vdW-DF-C09 predicts that Ti2HfSiO8 (C2/m) has a calculated minimum direct band gap of 1.812 eV. PBEsol predicts that AlCo2Ti (P4/mmm) (-1.6% uniaxial strain parallel to [001]) has a ⟨ε⊥⟩ of 0.469 %. PBE gives PdCo3 (Imm2) (magnetic ordering: ferromagnetic) an E_f of 0.08 eV per atom. PBE gives Cd3InScO6 (R3m) (at 10 GPa) an average volume per atom of 14.2 Å³/atom. PBE predicts that Heusler Ni2MnGe (at a pressure of 10 GPa) has an average volume per atom of 11.6 Å³/atom. vdW-DF-cx gives Cd2PCl (R3m) ((0001)-plane biaxial strain: +2.4%) an average volume per atom of 28.6 Å³/atom. PBEsol gives Al2IrTa (I-4m2) (+1.2% uniaxial strain parallel to [110]) a total DOS at the Fermi energy of 0.572 states/eV per atom, an average band velocity magnitude at EF of 3.405 10⁵ m/s, an E_strained − E_unstrained of 1.581 meV atom⁻¹ and a σ (uniaxial, tension positive) of 2.885 GPa. PBE+D3(BJ) predicts that Al2SeS (P-6m2) ((0001)-plane biaxial strain: +1.6%) has an ε⊥ (normal to the (0001) plane) of -0.853 %. PET-OMat-S (machine-learned potential) predicts that Ag5PS4Cl2 (Amm2) ((010)-plane biaxial strain: +1.6%) has an average volume per atom of 22.5 Å³/atom. As measured, unstrained Ag5PS4Cl2 (Amm2) has a volume of 21.53 Å³/atom (diffraction). PBE gives ScLuF6 (P-3m1) an average volume per atom of 13.1 Å³/atom. PBE gives PbZrO3 (P4mm) (+1.2% biaxial strain in the (100) plane) (remark: doubtful) a hole eff. mass (directional harmonic avg.) of 0.578 m_0. PBEsol predicts that ZnSn2Pb3S6 (P4mm) (at a pressure of 1 GPa) has an average volume per atom of 23.4 Å³/atom.